First-principles data

formula; symmetry; system; functional; remark; result; observed
TiNb2CN2; P3m1, trigonal; -; r2SCAN; -; minimum optical phonon frequency ω_min at the Γ point (imaginary modes negative) 136.9 cm⁻¹; -
BAl3P3As; Pmm2, orthorhombic; -; HSE06; -; average electron effective mass 0.37 m_e; -
AuCuIn2O4; P-6m2, hexagonal; 4 GPa; PET-OMAD-S (machine-learned potential); -; minimum optical phonon frequency ω_min at the Γ point (imaginary modes negative) 31.04 cm⁻¹; -
Nb8AgPd3; C2/m, monoclinic; -; MACE-MPA-0 (machine-learned potential); -; average volume per atom 17.2 A^3/atom; -
CoPdNi4; Cmmm, orthorhombic; (001) biaxial strain, ε = +2.25%; PBEsol; without LO-TO splitting; highest phonon wavenumber at q = 0 (without LO–TO splitting) 272 cm⁻¹; -
PbSiS4; I-4, tetragonal; -; r2SCAN; -; "minimum optical phonon frequency ω_min at the Γ point (imaginary modes negative) 80.49 cm⁻¹; c-axis phonon thermal conductivity κ_ph at T = 300 K 4.453 W/(m K)"; -
MoRuIrO6; P3m1, trigonal; (0001) biaxial strain, ε = +0.5%; r2SCAN; -; minimum optical phonon frequency ω_min at the Γ point (imaginary modes negative) 149.6 cm⁻¹; -
SrSnHgO2I2; Cm; -; r2SCAN; -; calculated electronic band gap 2.23 eV; -
BaAlGaSn2; I-4m2; -; optB88-vdW; -; average DOS within approximately ±0.2 eV of the Fermi level 0.432 states/eV per atom; -
MnPd2Sn; Fm-3m, cubic; -; HSE06; -; calculated electronic band gap 0.00 eV; -
SnSi5; I-4m2; at 3 GPa; LDA; -; average volume per atom 21.0 A^3/atom; -
InGa2N2As; P3m1, trigonal; -; PBEsol; -; bulk modulus B 109 GPa; -
Ba6GeO8; Fm-3m; -; PET-OMat-S+D3(BJ) (machine-learned potential); without LO-TO splitting; highest phonon wavenumber at q = 0 (without LO–TO splitting) 429 cm⁻¹; -
ScTa2Ga4; I4/mmm, tetragonal; -; LDA; -; average DOS within approximately ±0.2 eV of the Fermi level 0.400 states/eV per atom; -
K2ThCu2S4; C2/m, monoclinic; 1.5 GPa; r²SCAN+D3(BJ); -; average volume per atom 21.9 A^3/atom; -
tetragonal SrHfO3; I4/mcm, tetragonal; (100) biaxial strain, ε = +4.5%; r2SCAN; -; calculated direct gap E_g,dir 4.050 eV; SrHfO3 (Pnma): band gap = 6.1 eV (film, spectroscopic ellipsometry)
La2PtSe; R-3m, rhombohedral; -; HSE06; doubtful; average Fermi velocity 3.408 10⁵ m/s; -
wurtzite MgSe; P6_3mc, hexagonal; (10-10) biaxial strain, ε = +1.2%; G0W0+BSE; -; n_BSE(589 nm) 2.242; unstrained MgSe (phase not stated): refractive index = 2.44 (at 589 nm)
LaRhF6; R-3, rhombohedral; -; HSE06; -; calculated electronic band gap 4.53 eV; -
Al2Ga3P4Sb; R3m, rhombohedral; -; HSE06; -; formation enthalpy -0.50 eV per atom; -
AuBC4N4; P-43m; -; OFR2; -; calculated direct gap E_g,dir 3.878 eV; -
TiV2C2; R-3m, rhombohedral; -; HSE06; -; formation enthalpy -0.81 eV per atom; -
Y2SiSe; P4/mmm; -; r2SCAN; -; "unit-cell edge length a 4.113 Å; unit-cell edge length c 5.792 Å; density 4.828 g/cm3; mean distance to the closest neighbouring atom 2.896 Å"; -
GeGaSbS; P3m1, trigonal; -; SevenNet-0+D3(BJ) (machine-learned potential); -; highest zone-center phonon frequency of the computed cell 289.8 cm⁻¹; -